First-principles data

SOGGA gives MgCd2Zn3S6 (#8) a calculated max. energy gap near E_F of 1.712 eV and a calculated ε(lowest unoccupied) − ε(highest occupied) of 1.712 eV.

sX-LDA gives Ag2CdSiS4 (#31) a calculated max. energy gap near E_F of 1.882 eV and a calculated ε(lowest unoccupied) − ε(highest occupied) of 1.882 eV. In experiments on it, the band gap is 2.56 eV (powder, diffuse reflectance).

Hartree-Fock gives neutral Sb_As (site 1 of 3) in Al7P3As3Sb (#44) (28 atoms/cell) a calculated max. energy gap near E_F of 6.619 eV and a calculated ε(lowest unoccupied) − ε(highest occupied) of 6.619 eV.

hybrid DFT (HSE06) predicts that Nb_Ta in SrTa2O6 (#123) (substituted fraction x = 1/8) has a calculated max. energy gap near E_F of 3.409 eV and a calculated ε(lowest unoccupied) − ε(highest occupied) of 3.409 eV. Experiment gives undoped SrTa2O6 (orthorhombic, Pnma) a band gap of 4.4 eV.